Calculated properties

Compound; Symmetry; System; Theory; Remark; Result; expt.
A15 GaV3; -; -; WC; -; density of states within about 0.2 eV of the Fermi energy 1.820 states/eV per atom; -
SnSrCs2Te4; I-42m, tetragonal; -; HSE06; -; V/N 44 A^3/atom; -
ThLi2GeSe4; P2/m, monoclinic; -; PBEsol; doubtful; "orientationally averaged electronic relative permittivity ε_r,∞ 9.448; orientationally averaged refractive index in the long-wavelength limit 3.074"; -
As2Se3; P-3m1; +2.4% biaxial strain in the (0001) plane; HSE06+D3; -; calculated energy band gap 0.7 eV; unstrained As2Se3 (P21/c): band gap 1.99 eV (single crystal, 10 K, electroabsorption)
MoBr6; P-31m, trigonal; pressurized to 3 GPa; r²SCAN+D3(BJ); -; ΔV/V_0 -11.20 %; -
ZnAu2Sr2Si5; Amm2, orthorhombic; under uniaxial strain of +1% in the [100] direction, other dimensions fixed; MACE-MPA-0 (machine-learned potential); -; lowest zone-center optical phonon frequency (negative if imaginary) 60.65 cm^-1; -
Cs2Li2SnO4; C2/m; -; r2SCAN; -; hole eff. mass (directional harmonic avg.) 1.874 mₑ; -
Cu2AgIr; P4/mmm, tetragonal; pressurized to 2.5 GPa; r²SCAN+SOC; -; "density of states within about 0.2 eV of the Fermi energy 0.753 states/eV per atom; average electron speed at the Fermi level 3.688 10⁵ m/s"; -
Y2DySi6; R-3m, rhombohedral; -; HSE06; -; net magnetic moment μ 0.5 μ_B/atom; -
LaCo2GeP; I4mm; -; OFR2; -; net magnetic moment μ 0.3 μ_B/atom; -
TiS2; P4_2/mnm, tetragonal; -; CHGNet 0.3.0 (machine-learned potential); without LO-TO splitting; highest Γ-point phonon frequency 382 cm^-1; -
HgMg5Se4Te2; P3m1, trigonal; -; HSE06; -; heat of formation -1.1 eV per atom; -
BeSr3N2O; P4/mmm, tetragonal; -; PBEsol; -; V/N 17 A^3/atom; -
AcLaTl2Se2S2; P2/m; -; LAK; -; hole eff. mass (directional harmonic avg.) 0.403 mₑ; -
Pt4Ir; I4/m, tetragonal; -; PBEsol; -; V/N 15 A^3/atom; -
ordered GaI0.5Br1.5; Cm, monoclinic; -; rVV10; -; electron effective mass m* 0.31 mₑ; -